Simulation summary

Formula & Space group & Case & Method & Remark & Calculated band gap [eV] & experiment \\
\hline
Au$_2$CuSn$_3$ & P$\bar{3}$m1 & uniaxially strained by +1.5% along [0001] & PBEsol & - & 0.00 & - \\
Au$_2$InGaO$_4$ & C2/m & - & rVV10+SOC & - & 0.00 & - \\
Ga2TeS & R-3m & +1% biaxial strain in the (10-10) plane, other dimensions held & r2SCAN & - & 0.00 & - \\
Au2InScF6 & Fm-3m & - & PBEsol & - & 0.00 & - \\
MoVS$_4$ & P$\bar{6}$m2 & (0001) biaxial strain, ε$_∥$ = +3%, ε$_⊥$ = 0 & PBE+D3(BJ) & - & 0.00 & - \\
Al$_4$P$_2$AsSb & Pmm2 & - & PBEsol & - & 0.88 & - \\
Pt2CuAl6 & I4/mmm & +0.75% biaxial strain in the (001) plane & r2SCAN+SOC & - & 0.00 & - \\
Pb2BiTaO6 & P4/mmm & - & RPBE & - & 0.00 & - \\
HfV$_3$N$_4$ & Cmmm & - & r2SCAN & doubtful & 0.00 & - \\
FePtPdNi & Pmmm & +1% uniaxial strain along [010] & WC & - & 0.00 & - \\
ordered Mg$_{0.5}$Cd$_{0.5}$Se & R3m & - & PBE & - & 1.26 & - \\
lanthanum hexaboride (LaB$_6$) & Pm$\bar{3}$m & (001) in-plane biaxial strain of -1.5% & vdW-DF-cx & - & 0.00 & - \\
WReS2Se2 & R3m & - & PBE+D3(BJ) & - & 0.00 & - \\
ZrHf$_2$SSe$_5$ & P3m1 & uniaxially strained by +1% along [0001] & GW (G0W0 from PBE) & - & 1.04 & - \\
AgCoAl & I4mm & +3% biaxial strain in the (001) plane & PBE & - & 0.00 & - \\
trigonal Ge$_2$Bi$_2$Te$_5$ & - & (0001) in-plane biaxial strain of -1% & revTPSS & - & 0.78 & - \\
CaTiCd4Sb4 & No. 10 & - & LDA & - & 0.00 & - \\
In$_4$Al$_2$As$_5$Sb & P1 & - & optB88-vdW & - & 0.00 & - \\
ZnSiS3 & R3c & - & PBEsol & - & 0.33 & - \\
FePdCo$_2$ & I4/mmm & (001) in-plane biaxial strain of +1.2% & LDA & - & 0.00 & - \\
MoTe4Br & P-1 & at 1 GPa & PBE0@PBE & - & 1.78 & - \\
ordered Ge$_{0.25}$Si$_{0.75}$O$_2$ & C2/m & - & HSE06@PBE & - & 6.06 & - \\
CsCl-type cesium iodide & Pm$\bar{3}$m & (110) in-plane biaxial strain of -1.2% & PBE & - & 3.68 & unstrained CsI (Pm-3m): band gap = 6.2 eV \\
Ga4As3P & P-43m & - & WC & - & 0.36 & Ga4As3P (alloy, F-43m): band gap = 1.72 eV (film, photoluminescence) \\